Formula; Symmetry; System; Method; Remark; Result; experimental value
tetragonal CsNaOsO4 (cesium sodium osmium oxide); I-4; -; SOGGA11-X; -; theoretical Eg^dir 4.444 eV; -
monoclinic BaSrCa4O6 (barium strontium calcium oxide); C2/m; -; DFT-PBEsol; -; theoretical Eg^dir 3.000 eV; -
hexagonal GaP; -; +4.5% shear strain between [1-100] and [0001]; B1WC; -; theoretical Eg^dir 2.119 eV; GaP (P63mc): band gap 2.19 eV (nanostructure, film, 10 K, photoluminescence excitation)
orthorhombic Al3B4P5As2; Imm2; -; hybrid DFT (HSE06); -; theoretical Eg^dir 0.562 eV; -
monoclinic C4Cl6Ge2O4Ru; P2_1/c; -; HSE06+D3; -; theoretical Eg^dir 4.431 eV; -
triclinic Sn4Ge4SeSTe6; P-1; -; WC; doubtful: the gap is so narrow that the bands may be crossed or inverted; theoretical Eg^dir 0.144 eV; -
tetragonal Li5PTe; P4/mmm; on the lattice of Li5PSe; HSE12; -; "theoretical Eg^dir 2.633 eV; hole effective mass (harmonic mean over directions) 0.432 m₀"; -
orthorhombic PbV2O6 (lead vanadium oxide); Pmma; -; M08-SO; -; theoretical Eg^dir 4.121 eV; PbV2O6 (Pnma): band gap 2.6 eV
CSe2; P42/mnm; at 4.5 GPa; HSEsol; -; theoretical Eg^dir 2.103 eV; -
orthorhombic Ba3ZrTi2O9 (barium zirconium titanium oxide); Amm2; -; hybrid DFT (HSE06); -; theoretical Eg^dir 3.638 eV; -
FrK2NbO4; I-42m; -; hybrid DFT (HSE06); -; "theoretical Eg^dir 5.076 eV; hole effective mass (harmonic mean over directions) 2.790 m₀"; -
monoclinic C6H2Br4; P2_1/c; -; HSE06+D3(BJ); -; theoretical Eg^dir 4.468 eV; -